Simulation summary

The V_Sr⁰ defect in CoRuSrAs2 [I-4m2] (25-atom supercell, elemental reference states) was studied in BEEF-vdW, where its formation energy equals 2.24 eV. Within r²SCAN+D3(BJ), Au2CaGeS2Se2 [C2] is found to have a lattice constant a of 10.71 Å, a lattice constant b of 7.031 Å and a lattice constant c of 6.418 Å. MgLaZnIn [F-43m] was studied in DFT-r2SCAN, where its lattice constant a equals 7.322 Å, its density equals 5.810 g/cm³, its mean distance to the nearest neighbour equals 3.171 Å and its shortest distance between two atoms equals 3.171 Å. The Se_W⁰ defect (site 1 of 3) in MoW3SeTe7 [P3m1] (36-atom host supercell) was studied in r²SCAN+rVV10, where its mean outward shift of the defect site's first shell of neighbours equals 0.152 Å and its largest shift of a host atom equals 0.312 Å. Within DFT-r2SCAN, Pb substituting for Nb in ZrNbMn4 [F-43m] (1 in 4) is found to have a density of states within about 0.4 eV of the Fermi level of 0.747 states/eV per atom, a spin polarisation near the Fermi level of -20.79 % and a largest spin moment on one atom of 3.521 μB. Within GW (G0W0 from PBE), the Cd_Hg defect (3-fold site) in HgBaSe2 [Pmc2_1] (25% Cd-doped) is found to have a calculated widest gap near the Fermi level of 1.798 eV and a calculated gap between filled and empty levels of 1.798 eV. Experimentally, undoped HgBaSe2 (Pmc21) has a band gap of 1.56 eV (optical diffuse reflectance spectroscopy). AuPd3W [Cm] was studied in DFT-r2SCAN, where its density equals 15.19 g/cm³, its mean distance to the nearest neighbour equals 2.727 Å, its lattice constant a equals 8.816 Å, its lattice constant b equals 3.889 Å, its lattice constant c equals 6.260 Å and its β of the conventional cell equals 134.5 °. Within optB88-vdW, In10Sn4Bi [I4/m] is found to have a density of states within about 0.4 eV of the Fermi level of 0.431 states/eV per atom. Within vdW-DF2, ZnCrTi2(110) surface [P4/mmm] (film 8.7 angstroms in thickness) (remark: doubtful: it includes the strain energy of another functional's geometry) is found to have a surface energy of 1.94 J/m². SnPb4Se2Te3(010) surface [Imm2] (film 6.3 angstroms in thickness) was studied in HISS (remark: doubtful: it includes the strain energy of another functional's geometry), where its surface energy equals 0.10 J/m². The Bi_Ge defect (site 1 of 3) in barium digermanide [Pnma] (site fraction 1/32) was studied in DFT-HSE06 (remark: doubtful: it includes the strain energy of another functional's geometry), where its substitution energy equals 0.51 eV. Within DFT-r2SCAN, Heusler AlNi2Ta(110) surface (film 6.3 angstroms in thickness) is found to have a work function of 4.46 eV. Zn2AuLa(001) surface [Cmcm] (film 6.8 angstroms in thickness) was studied in BEEF-vdW, where its density of states within about 0.2 eV of the Fermi level equals 0.655 states/eV per atom. Within HSE06+D3, a 2D sheet of VTeI [P2_1/m] (1-layer) is found to have an ionization potential of 5.64 eV. A neutral Si-on-Sn antisite (next to 3 Ge and 1 Si) in SnGeSi4 [P3m1] (36-atom cell) was studied in DFT-r2SCAN, where its density of states within about 0.4 eV of the Fermi level equals 0.040 states/eV per atom. The V_Mg⁰ defect in GaCo6MgC2 [Fm-3m] (40-atom host supercell) was studied in DFT-PBEsol, where its density of states within about 0.4 eV of the Fermi level equals 0.919 states/eV per atom, its spin polarisation near the Fermi level equals -19.93 %, its net spin moment of the cell equals 6.189 μB and its largest spin moment on one atom equals 0.321 μB. The (100) surface of Ba2Sr6Ca [C2/m] (12.5 Å film) was studied in DFT-PBEsol, where its work function equals 2.51 eV. Within DFT-r2SCAN, the Sr_La defect (next to 6 La, 2 Mg and 6 Zn) in Zn3La4Mg [Pmmm] (site fraction 1/16) is found to have a substitution energy of 0.36 eV. Within PET-MAD-S 1.6 (machine-learned potential), the V_In⁰ defect in InRhLa [P31m] (27-atom supercell, elemental reference states) is found to have a formation energy of 1.96 eV. Within DFT-HSE06, the (010) surface of Ti2CoNiSi2 [Pmc21] (13.8 Å film) is found to have a density of states within about 0.2 eV of the Fermi level of 0.407 states/eV per atom. Al2K2Se3S [P1] was studied in MN12-SX, where its calculated band gap equals 3.47 eV. The Sn_Sb defect in BiSbTe [Pnma] (site fraction 1/8) was studied in r²SCAN+D3(BJ)-ATM+SOC, where its substitution energy equals 0.38 eV. Within r²SCAN+rVV10, Al5AgNi4(110) surface [P4/mmm] (film 8.1 angstroms in thickness) is found to have a surface energy of 1.81 J/m². Within optPBE-vdW, Ni2Ta2GeSi [Pmc2_1] is found to have a density of states within about 0.4 eV of the Fermi level of 0.561 states/eV per atom.